| Crystal | Space group | System | Theory | Remark | Result | measured |
|---|---|---|---|---|---|---|
| wurtzite AlSb | - | (11-20)-oriented surface, thickness t = 6.5 Å | HSE06@PBE | - | ionisation energy 5.33 eV | AlSb (phase not stated): ionisation energy 5.22 eV (photothreshold) |
| trigonal indium gallium aluminum phosphide InGaAlP₃ | No. 156 | neutral antisite Ga on the P sublattice (Ga_P) (next to 1 Al and 3 Ga), 24-atom host supercell, chemical potentials taken from the elemental phases | PBEsol | doubtful: it includes the strain energy of another functional's geometry | E_f 2.27 eV | - |
| monoclinic Au-Cu-Al compound AuCu₄Al₅ | No. 8 | (010)-oriented surface, thickness t = 6.2 Å | PET-OMat-S (machine-learned potential) | - | surface energy σ 1.11 J/m² | - |
| orthorhombic MgZnSSe | No. 24 | - | PBE+D3(BJ) | doubtful: the cell isn't fully relaxed | V/N 22.8 Å³ per atom | - |
| wolframite-type MgWO4 | P2/c | (010) surface, 5.8 Å film | PBE | - | surface energy σ 0.43 J/m² | - |
| trigonal ordered Ga₀.₅In₀.₅Sb | No. 156 | neutral antisite Sb on the In sublattice (Sb_In), simulation box of 36 atoms | PBE+D3(BJ) | doubtful | net spin magnetization integrated over the cell 0.247 μB; largest local spin magnetic moment μ_spin 0.065 μB | - |
| o-HfO₂ | No. 29 | (100)-oriented surface, thickness t = 7.9 Å | PBE | - | mean nearest-neighbour (NN) spacing 2.001 angstrom; separation of the film's two opposite outermost atomic planes 7.385 angstrom; smallest interatomic separation 1.966 angstrom | - |
| ordered Sn₀.₇₅Ge₀.₂₅S | - | free-standing 2D crystal | PBEsol | - | alloy formation energy referenced to the corresponding GeS and SnS sheets 4.980 meV atom⁻¹ | - |
| Ga2AlNAs2 | Imm2 | (010) surface, 7.7 Å film | optB88-vdW | - | electron affinity χ 4.34 eV | - |
| trigonal NiTeSe | No. 156 | (11-20)-oriented surface, thickness t = 5.6 Å | r²SCAN | - | mean nearest-neighbour (NN) spacing 2.366 angstrom; separation of the film's two opposite outermost atomic planes 3.889 angstrom; smallest interatomic separation 2.312 angstrom | - |
| Zn2Ti3O8 | R-3m | (0001) surface, 4.7 Å film | PBEsol | - | ionisation energy 6.52 eV | - |
| orthorhombic tridymite (SiO₂) | No. 20 | (110)-oriented surface, thickness t = 4.4 Å | PBE | - | electron affinity χ 2.88 eV | SiO2 (amorphous): electron affinity 0.9 eV (300 K, approximate) |
| cubic lanthanum indium carbide La₃InC | No. 221 | neutral vacancy on the In sublattice (V_In), simulation box of 40 atoms | PBEsol | - | mean radial displacement of the defect's first coordination shell (positive outward) 0.079 angstrom; greatest distance moved by any host atom 0.079 angstrom | - |
| rhombohedral GeS | No. 160 | (11-20)-oriented surface, thickness t = 11.3 Å | RPBE | - | electron affinity χ 3.85 eV | GeS (Pnma): electron affinity 4.11 eV (photoemission ionisation energy minus band gap) |
| monoclinic ordered GeS₀.₅Se₀.₅ | No. 11 | free-standing 2D crystal, 2L | LDA | - | electron affinity χ 3.89 eV | - |
| tetragonal ordered Na₀.₅Li₀.₅H | No. 123 | - | PET-OMAD-S (machine-learned potential) | - | G_H 23.56 GPa; Young's modulus E in the Hill approximation 57.94 GPa; enthalpy of mixing ΔH_mix from the Fm-3m end members LiH and NaH 65.51 meV atom⁻¹ | - |